Calculated properties

According to HSE, K3Nd2HoO6 (space group C2/m, #12) (remark: 4f levels left out) has a theoretical least direct gap of 5.33 eV.
At the HSE level, Ba3BiPu2O9 (space group P-3m1, #164) shows a theoretical least direct gap of 2.23 eV.
According to r²SCAN, K4As2O5 (space group Cm, #8) has a theoretical least direct gap of 3.96 eV.
According to r2SCAN+rVV10, Li2ThSnBr8 (space group P-1) has a theoretical least direct gap of 3.22 eV and a theoretical band gap with spin-orbit coupling of 2.97 eV.
According to HSE, C7H10F6O3 (space group P2_1, #4) has a theoretical least direct gap of 8.21 eV and a theoretical band gap with spin-orbit coupling of 7.91 eV.
At the HSE level, NaAg2GaF8 (space group C2/m) shows a theoretical least direct gap of 2.86 eV.
According to HSE, CsZnNpSe3 (space group Cmcm, #63) has a theoretical least direct gap of 1.78 eV.
At the HSE level, Sm2O3 (space group P-3m1) (remark: 4f levels left out) shows a theoretical least direct gap of 5.91 eV. Measurements on Sm2O3 (cubic, Ia-3) find a band gap of 5.0 eV.
At the HSE level, Sr2CaO3 (space group P-3m1, #164) shows a theoretical least direct gap of 5.07 eV and a theoretical band gap with spin-orbit coupling of 4.86 eV.
According to GW (G0W0 from r2SCAN), delafossite AgFeO2 (space group R-3m, #166) has a theoretical least direct gap of 2.10 eV, a theoretical band gap with spin-orbit coupling of 2.04 eV, a quasiparticle weight at valence top of 0.67 and a quasiparticle weight at conduction bottom of 0.65. As measured, it has an optical gap of 1.82 eV (3-layer polytype, powder, diffuse reflectance).
At the HSE level, YbAgF4 (space group I4/mcm, #140) shows a theoretical least direct gap of 3.79 eV.
According to r2SCAN+rVV10, Na2TlInI6 (space group R3, #146) has a theoretical least direct gap of 1.96 eV and a theoretical band gap with spin-orbit coupling of 1.64 eV.